Calculated properties

## Si2N2O in Cmc21, #36
DFT-HSE06 results
calculated widest band gap in the vicinity of the Fermi level: 6.645 eV
calculated energy of the lowest unoccupied state relative to the highest occupied state: 6.645 eV

## β-V2O5 in P21/m, #11, Sc_V (4-fold site), 1 in 8
r2SCAN+D3(BJ) results
calculated widest band gap in the vicinity of the Fermi level: 0.319 eV
calculated energy of the lowest unoccupied state relative to the highest occupied state: 0.206 eV
observed: undoped V2O5 (Pmmn): optical gap 2.31 eV (powder, diffuse reflectance)

## HgZn5Se6 in P1, #1, Cu_Zn (site 1 of 5), 1 in 20
DFT-HSE06 results
calculated widest band gap in the vicinity of the Fermi level: 1.648 eV
calculated energy of the lowest unoccupied state relative to the highest occupied state: 0.000 eV

## wurtzite-kesterite Ag2ZnSiS4, As_S (site 2 of 4), 1 in 16
DFT (LDA) results
calculated widest band gap in the vicinity of the Fermi level: 0.982 eV
calculated energy of the lowest unoccupied state relative to the highest occupied state: 0.123 eV
observed: undoped Ag2ZnSiS4 (Pc): optical gap 3.28 eV (at an unstated temperature, by diffuse reflectance spectroscopy)